Crystal & Space group & System & Theory & Remark & Result & measured \\
\hline
FeSc$_2$CrN$_4$ & C2, No. 5 & - & r2SCAN+rVV10 & - & atomic volume 10.2 Å³ per atom & - \\
delta-AgV$_2$O$_5$ & - & - & r2SCAN meta-GGA & - & density ρ 5.12 g/cc; energy above the convex hull of competing phases 5 meV atom⁻¹; E$_{coh}$ per atom 5.47 eV atom⁻¹ & - \\
KCu$_4$Br$_5$ & I-4, No. 82 & - & HSE06 hybrid DFT & - & theoretical VBM–CBM gap 2.49 eV & - \\
TlPt2Se3 & P-3m1 & - & r2SCAN+rVV10 & - & B$_0$ 42 GPa & - \\
monoclinic InGaO$_3$ & - & - & HSE06 hybrid DFT & - & theoretical direct band gap 3.49 eV & band gap 3.3 eV (β-Ga2O3 type, approximate) \\
Li$_4$PdBr$_2$ & R-3m, No. 166 & - & optB86b-vdW & - & ΔE$_f$ -0.90 eV atom⁻¹ & - \\
Zr$_3$Pd$_2$CuGa$_3$ & P-62m, No. 189 & - & r2SCAN meta-GGA & - & G-modulus 45 GPa & - \\
LaCoBr & P-3m1, No. 164 & - & r2SCAN meta-GGA & the magnetic order is undecided & net magnetization 0.37 μB per atom & - \\
Na$_3$WN$_3$ & Pc, No. 7 & - & HSE06 hybrid DFT & - & theoretical VBM–CBM gap 2.79 eV & - \\
nickel perrhenate & P-3m1, No. 164 & - & HSE06 hybrid DFT & - & bandgap calculated with the HSE06 hybrid functional 5.10 eV & - \\
sodium aluminate & P4$_1$2$_1$2, No. 92 & - & DFT (PBEsol) & - & ΔE$_f$ -2.59 eV atom⁻¹ & NaAlO2 (Pna21): formation enthalpy -1130 kJ/mol (298 K, thermochemical tables) \\
TlAgHg3S4 & C2 & - & r2SCAN+rVV10 & - & atomic volume 24.6 Å³ per atom & - \\
chalcopyrite AgFeSe$_2$ & I-42d, No. 122 & - & HSE06 hybrid DFT & - & theoretical direct band gap 1.82 eV; density ρ 5.42 g/cc & - \\
CsTl$_2$TaO$_4$ & Imm2, No. 44 & - & HSE06 hybrid DFT & - & net magnetization 0.00 μB per atom & - \\
LaRh$_2$B$_3$ & P6/mmm, No. 191 & - & r2SCAN meta-GGA & - & density ρ 7.99 g/cc; energy above the convex hull of competing phases 705 meV atom⁻¹; E$_{coh}$ per atom 5.58 eV atom⁻¹; DOS at the Fermi level 0.65 per eV per atom & - \\
Ta$_3$Co$_4$Si$_2$ & Cm, No. 8 & - & r2SCAN meta-GGA & - & density ρ 12.24 g/cc; energy above the convex hull of competing phases 39 meV atom⁻¹; E$_{coh}$ per atom 6.25 eV atom⁻¹; DOS at the Fermi level 0.77 per eV per atom & - \\
URh2Si2 & P4/nmm & - & r2SCAN meta-GGA & - & atomic volume 16.6 Å³ per atom & URh2Si2 (I4/mmm): volume 16.10 Å³/atom (diffraction) \\
CoTeO$_4$ & P2$_1$/c, No. 14 & - & r2SCAN+U & - & maximum local magnetic moment 2.62 μB; μ_0M_s 0.00 T; min(E$_{non}$-FM) − E$_{FM}$ -12 meV per magnetic atom & - \\
CsLuSe$_2$ & P-6m2, No. 187 & - & HSE06 hybrid DFT & - & theoretical direct band gap 2.92 eV & - \\
CdSeO3 & Pnma & - & r2SCAN+rVV10 & - & G-modulus 33 GPa; elastic modulus (E) 89 GPa & - \\
V$_4$FeOsSi$_2$ & Pm, No. 6 & ISPIN = 1 & r2SCAN meta-GGA & - & density ρ 8.50 g/cc; E$_{coh}$ per atom 5.57 eV atom⁻¹; DOS at the Fermi level 0.60 per eV per atom & - \\
ThFe12 & Cmmm & - & r2SCAN meta-GGA & - & theoretical VBM–CBM gap 0.00 eV & - \\
NaMn$_3$AsTe$_2$ & P2$_1$/m, No. 11 & - & r2SCAN meta-GGA & - & ΔE$_f$ -0.65 eV atom⁻¹ & - \\
K$_2$PtAs$_2$ & Cmcm, No. 63 & - & r2SCAN meta-GGA & - & ΔE$_f$ -0.63 eV atom⁻¹ & - \\
LiFe$_4$Al$_8$ & I4/mmm, No. 139 & transition: Curie & r2SCAN linear response, Monte Carlo & - & Curie temperature from linear response 461 K & - \\
strontium oxide & P6$_3$/mmc, No. 194 & - & HSE06 hybrid DFT & - & theoretical direct band gap 4.83 eV & SrO (NaCl structure, Fm-3m): smallest direct gap 5.79 eV (2 K, at X) \\
Cs$_5$AuSn$_4$ & I-4, No. 82 & - & r2SCAN meta-GGA & - & net magnetization 0.00 μB per atom & - \\
Sm2Mg11Zn3 & P4/mmm, tetragonal & - & r2SCAN meta-GGA & 4f moments left out & net magnetization 0.00 μB per atom & - \\
KBiTe$_2$ & R-3m, No. 166 & - & r2SCAN+rVV10 & - & atomic volume 36.4 Å³ per atom & - \\
NaZnAs & P-6m2 & - & HSE06 hybrid DFT & - & net magnetization 0.00 μB per atom & - \\
zinc-blende beryllium sulfide & - & - & r2SCAN+rVV10 & - & ΔE$_f$ -1.24 eV atom⁻¹ & formation enthalpy -56 kcal/mol, or -1.21 eV/atom (zincblende, 298.15 K, solution calorimetry) \\
Li$_2$SnSe$_3$ & Cc, No. 9 & - & DD-r2SCANH with spin-orbit coupling & - & theoretical VBM–CBM gap 2.69 eV & - \\